DFT results

α-PbO2-type TiO<sub>2</sub>
functional: DFT-r2SCAN
V/N: 10.3 Å³/atom
measured: TiO2 (P42/mnm): volume 10.38 Å³/atom (diffraction)

Ag1 Mn1 O8 W2 (C2/c)
functional: PBE+U
maximum spin magnetic moment on a single atom: 3.990 μ_B